At the GGA-PBEsol level, Lu2S3 [R-3c] shows a calculated bandgap of 2.28 eV. In experiments on Lu2S3 (R-3c), the band gap is 3.44 eV (295 K, optical absorption edge).